Computed values

Compound & Symmetry & System & Functional & Remark & Result & lab value \\
\hline
VTaSi$_{2}$ & Pmmm, no. 47 & P = 20 GPa & revPBE & - & N(E) within ~0.2 eV of E$_{F}$ 0.577 states/eV per atom & - \\
Ta$_{6}$O$_{13}$ & C2/m, no. 12 & +2.4% isotropic strain within the (001) plane & DFT-PBEsol & - & atomic volume 13.7 Å³/atom & - \\
TiSi$_{2}$O$_{6}$ & C222, no. 21 & - & DFT-HSE06 & - & calculated E$_{g}$ (direct) 6.087 eV & - \\
Na2TiO3 & C2/c & +0.5% uniaxial strain along [001] & PET-OMAD-S (machine-learned potential) & - & atomic volume 11.0 Å³/atom & - \\
YSc$_{2}$GaN$_{4}$ & P2/m, no. 10 & - & DFT-PBEsol & - & average electron effective mass 0.21 m_e & - \\
Zr$_{6}$CN$_{3}$ & R3, no. 146 & - & DFT-PBE & without LO-TO splitting & highest Γ-point phonon frequency 550 cm^-1 & - \\
ordered Cd$_{0.5}$Zn$_{0.5}$O & P3m1, no. 156 & - & SevenNet-0 (machine-learned potential) & without LO-TO splitting & highest Γ-point phonon frequency 505 cm^-1 & - \\
VMnAlC & P3m1 & P3m1 order with 17% unlike pairs & DFT-PBE & - & atomic volume 11.6 Å³/atom & - \\
GaBSb$_{2}$ & R3m, no. 160 & - & DFT (LDA) & - & lowest zone-center optical phonon frequency (negative if imaginary) 59.48 cm^-1 & - \\
Sr$_{3}$Fe$_{2}$O$_{5}$ & Immm, no. 71 & - & PBE+U & - & net magnetic moment μ 0.00 μB per atom & - \\
hcp Pt & P63/mmc & - & EAM (force field) & doubtful: it relaxed to a cell whose proportions differ from the given one's by over 8% & atomic volume 15.4 Å³/atom & Pt (Fm-3m): volume 15.08 Å³/atom (diffraction) \\
Ru3Co2Ni & P-3m1 & on the lattice of Fe3Co2Ni & revPBE & - & net magnetic moment μ 0.48 μB per atom & - \\